When C2Si2SnTi (P3m1) is calculated with TPSS (remark: doubtful), the spin polarization ratio near the Fermi energy is 46.65 %. We ran DFT-PBE on N6NbTa5 (Imm2) ((001) biaxial strain, ε = -0.8%) and found that its average volume per atom is 11.4 Å^3/atom. When Hg4S2SeTe (P3m1) (P3m1 site ordering, fraction of unlike pairs = 10%) is calculated with Stillinger-Weber (force field), the energy difference ΔE with respect to the P3m1 arrangement having 20% dissimilar-atom pairs is 0.083 meV/atom. We ran PET-OMat-S (machine-learned potential) on Co2PdNi3 (P3m1) (remark: without LO-TO splitting) and found that its highest phonon wavenumber at q = 0 (without LO–TO splitting) is 286 cm⁻¹. We ran DFT (LDA) on AlPS4 (P-42c) (+2.4% biaxial strain in the (001) plane) and found that its computed E_g is 2.29 eV. We ran DFT-PBEsol on CoTa2 (Fm-3m) and found that its formation enthalpy is 0.28 eV/atom. In the lab, Co3S2Sn2 (R-3m) shows a volume of 15.54 Å³/atom (diffraction). We ran DFT-PBE on shandite Co3S2Sn2 (antiferromagnetic order between adjacent (0001) planes) and found that its average volume per atom is 15.8 Å^3/atom. We ran DFT-PBE on Ca2FSb (P4/mmm) and found that its average volume per atom is 25.3 Å^3/atom. When Mg7O8Zn (P2/m) (sheared by +3.6% between the [100] and [010] axes) is calculated with DFT (r2SCAN), the electron effective mass m* is 0.38 m_e. When GeSe (Pnma) (on the lattice of GeS) is calculated with rev-vdW-DF2, the average nearest-neighbor distance ⟨d_NN⟩ is 2.552 Å and the average nearest-neighbor distance at the 3-coordinate Se site is 2.563 Å. Experiment gives HfO2 (phase not stated) a band gap of 5.68 eV. When HfO2 (P42/nmc) is calculated with GW (G0W0 from PBE), the computed E_g is 6.12 eV. When I2K4O (I4/mmm) ((100) biaxial strain, ε = +2%) is calculated with PET-OMat-S+D3(BJ) (machine-learned potential), the total energy per atom referenced to zero strain is 3.159 meV/atom and the ⟨σ_∥⟩ (tension positive) is 0.698 GPa. We ran LAK on HfTaNbC3 (P-3m1) (P-3m1 order with 33% unlike pairs) and found that its density of states N(E) averaged over approximately E_F ± 0.4 eV is 0.281 states/eV per atom. As measured, MgNi2Sn (Fm-3m) has a volume of 14.17 Å³/atom (diffraction). We ran DFT-PBEsol on L21 MgNi2Sn and found that its average volume per atom is 14.1 Å^3/atom. When KCl (Fm-3m) is measured, the volume is 31.15 Å³/atom (diffraction). When rock-salt KCl (Fm-3m) is calculated with revPBE, the average volume per atom is 35.0 Å^3/atom. When WMo3Se8 (P-6m2) (-1% uniaxial strain along [1-100]) is calculated with HSE06@PBE, the computed E_g is 1.18 eV. We ran DFT (LDA) on Ge11Si (P3m1) and found that its average volume per atom is 22.1 Å^3/atom. When PtS2Se2Zr (P2/m) is calculated with PBE+D3(BJ), the computed E_g^dir is 0.583 eV. We ran DFT-PBEsol on NiCoO2 (R-3m) and found that its formation enthalpy is -0.94 eV/atom. When unstrained As3RbZn4 (P4/mmm) is measured, the volume is 22.52 Å³/atom (200 K, diffraction). When As3RbZn4 (P4/mmm) ((001) biaxial strain, ε = +1.5%) is calculated with DFT-PBE, the average volume per atom is 23.7 Å^3/atom. We ran PET-OMAD-S (machine-learned potential) on Ti2PdZn (P4/mmm) (-1% biaxial strain in the (001) plane) (remark: doubtful: it relaxed to a cell whose proportions differ from the given one's by over 8%) and found that its average volume per atom is 15.1 Å^3/atom. When AsGaInP (R3m) is calculated with DFT-PBE, the cell length a is 4.141 Å, the lattice parameter c is 20.28 Å, the ρ is 4.805 g/cc, the average nearest-neighbor distance ⟨d_NN⟩ is 2.460 Å, the shortest P–neighbor distance in the first coordination shell is 2.382 Å and the first-shell P bond distance (max.) is 2.555 Å. Measurements on BaO (Fm-3m) find a longitudinal speed of sound of 4.528 km/s (rock salt, 296 K, adiabatic, Hill average of single-crystal constants, ultrasonic pulse), a transverse speed of sound of 2.43 km/s (rock salt, 298 K, adiabatic, Hill average of single-crystal constants, ultrasonic pulse) and a Debye temperature of 291 K (NaCl type, from elastic constants). When rock-salt BaO (Fm-3m) is calculated with PET-MAD-S 1.6 (machine-learned potential), the aggregate compressional wave velocity V_P is 4.629 km/s, the v_t (polycrystal) is 2.615 km/s and the Θ_D (elastic) is 312.6 K. In experiments on InN (P63mc), the volume is 15.39 Å³/atom (diffraction). We ran DFT-PBEsol on indium nitride (InN) (P63/mmc) and found that its average volume per atom is 12.9 Å^3/atom.